Calculated properties

Calculations on Hf<sub>4</sub>AsSnN<sub>2</sub> in #187 with OFR2 yield a volume of 15.7 Å³ per atom. With r2SCAN+SOC, we obtain for Ta5NbRh2 in P-4m2 a volume of 17.0 Å³ per atom. Calculations on TiNb in Imma with SOGGA yield a volume of 16.9 Å³ per atom. Calculations on In<sub>5</sub>AlN<sub>6</sub> in #65 with HSE06 yield a volume of 11.9 Å³ per atom. Calculations on Zr<sub>2</sub>WSi<sub>6</sub> in #21 with PET-OMat-S (machine-learned potential) yield a volume of 15.5 Å³ per atom. Calculations on Sr2Au2ZnSi5 in Amm2 (+1% uniaxial strain along [100]) with PBEsol yield a volume of 19.3 Å³ per atom. Calculations on half-Heusler ErPtBi with PBEsol yield a volume of 24.6 Å³ per atom. With PBEsol, we obtain for BaFe<sub>2</sub>C<sub>2</sub> in #139 (ε<sub>biax</sub> = +3% in the (001) plane) a volume of 14.0 Å³ per atom. With PET-MAD-S 1.6 (machine-learned potential), we obtain for Ba<sub>3</sub>Mg<sub>2</sub>Cu<sub>2</sub>As<sub>4</sub> in #164 a volume of 25.9 Å³ per atom. Calculations on MgAg<sub>2</sub>SiSe<sub>4</sub> in #31 with PBEsol yield a volume of 24.4 Å³ per atom. Calculations on CaPtH₄ in Immm with OFR2 yield a volume of 10.5 Å³ per atom. With LDA, we obtain for CrPb4 in Im-3m (remark: not the ground state) a volume of 26.6 Å³ per atom. Calculations on Sc<sub>3</sub>PdNi<sub>2</sub> in #123 with vdW-DF3-opt2 yield a volume of 16.1 Å³ per atom. With rVV10+U, we obtain for Pb2ZnO2Cl2 in C2/m a volume of 20.6 Å³ per atom. Calculations on Ga7As6N in I-4m2 with PET-MAD-S 1.6+D3(BJ) (machine-learned potential) yield a volume of 20.5 Å³ per atom. With WC, we obtain for MgCd<sub>5</sub>S<sub>6</sub> in #8 a volume of 24.6 Å³ per atom. Calculations on CuSO<sub>4</sub> in #82 with r²SCAN yield a volume of 12.7 Å³ per atom. Measurements on CuSO4 (Pnma) find a volume of 11.27 Å³/atom (100 K, diffraction). Calculations on Sb<sub>2</sub>Se<sub>2</sub>Te in #166 (under an applied pressure of 6 GPa) with r2SCAN+D3(BJ) yield a volume of 25.7 Å³ per atom. Experimentally, Sb2Se2Te (R3m) at ambient pressure has a volume of 28.79 Å³/atom (diffraction). With r²SCAN, we obtain for Ga<sub>3</sub>AlNP<sub>3</sub> in #25 a volume of 17.8 Å³ per atom. Calculations on TiV in #74 with LAK yield a volume of 16.0 Å³ per atom. Calculations on SnSi<sub>3</sub>Ge<sub>4</sub> in #160 with r²SCAN yield a volume of 23.1 Å³ per atom. Calculations on Zr<sub>3</sub>PtSe<sub>8</sub> in #164 (under an applied pressure of 6 GPa) with rVV10 yield a volume of 22.4 Å³ per atom. With SevenNet-0 (machine-learned potential), we obtain for YMn2O6 in P-31m a volume of 11.8 Å³ per atom. Calculations on LaAuSb2 in P4/nmm with r2SCAN+SOC yield a volume of 26.4 Å³ per atom. Measurements on it find a volume of 25.66 Å³/atom (diffraction).